Computed values

1. cubic Li2S: DFT (PBEsol) compression modulus 43 GPa [lab value: bulk modulus = 52 GPa]
2. trigonal ordered Ge0.75Si0.25 in P3m1, -1.5% biaxial strain in the (0001) plane: DFT (PBEsol) compression modulus 84 GPa
3. CsCl-type LuZn: PET-OMAD-S (machine-learned potential) compression modulus 74 GPa
4. zinc blende BN, +2% biaxial strain in the (111) plane: DFT (PBEsol) compression modulus 336 GPa [lab value: unstrained BN (cubic, F-43m): bulk modulus = 370 GPa]
5. AlB2-type MgB2: DFT (PBEsol) compression modulus 152 GPa [lab value: bulk modulus = 155 GPa (hexagonal MgB2 (AlB2 type), powder, 300 K, synchrotron x-ray diffraction in diamond anvil cell)]
6. alpha-Ti in P6_3/mmc: EAM (force field) compression modulus 106 GPa [lab value: bulk modulus = 105.1 GPa (300 K)]
7. antiperovskite Ca3NTl: PET-OMAD-S (machine-learned potential) compression modulus 52 GPa
8. trigonal BeZnSeTe in P3m1: DFT (PBEsol) compression modulus 63 GPa
9. Tl2InGaSe4 in I-42m: DFT (PBEsol) compression modulus 31 GPa
10. GaBNAs in P-6m2, +1% biaxial strain in the (0001) plane: PBE+D3(BJ) compression modulus 67 GPa
11. Heusler HfPd2Al, at 4 GPa: PET-OMAD-S (machine-learned potential) compression modulus 176 GPa
12. CaF2-type PtGa2: r2SCAN meta-GGA compression modulus 133 GPa
13. tetragonal InAl2BN4 in P-42m, +1% uniaxial strain along [001]: DFT (PBEsol) compression modulus 207 GPa
14. rock-salt CaTe in Fm-3m: PET-OMAD-S (machine-learned potential) compression modulus 42 GPa [lab value: bulk modulus = 42 GPa (NaCl type, mean cation polyhedral modulus, equals crystal's by symmetry)]
15. rhombohedral barium titanium fluoride (BaTiF6) in R-3m, on the lattice of BaGeF6: PET-OMAD-S (machine-learned potential) compression modulus 63 GPa
16. Ir: DFT (PBE) compression modulus 339 GPa [lab value: bulk modulus = 358 GPa (298 K)]
17. tetragonal magnesium zinc oxide (Mg2ZnO3) in I4/mmm, +0.75% biaxial strain in the (001) plane: DFT (PBEsol) compression modulus 161 GPa
18. RuCoNiAl3 in P4mm: r2SCAN meta-GGA compression modulus 194 GPa
19. trigonal Zr2CP in P-3m1: PET-OMat-S (machine-learned potential) compression modulus 161 GPa
20. rock salt SnTe in Fm-3m: DFT (PBEsol) compression modulus 48 GPa [lab value: bulk modulus = 37.8 GPa (isotropic average of measured elastic constants)]
21. tetragonal intermetallic TiAgIr2 in P4/mmm: r2SCAN meta-GGA compression modulus 244 GPa
22. trigonal strontium zinc arsenide (SrZn2As2) in P-3m1: DFT (PBEsol) compression modulus 61 GPa
23. WMoGe in R3m: DFT (PBEsol) compression modulus 204 GPa
24. Y2AsP in P4/mmm: PET-OMAD-S (machine-learned potential) compression modulus 78 GPa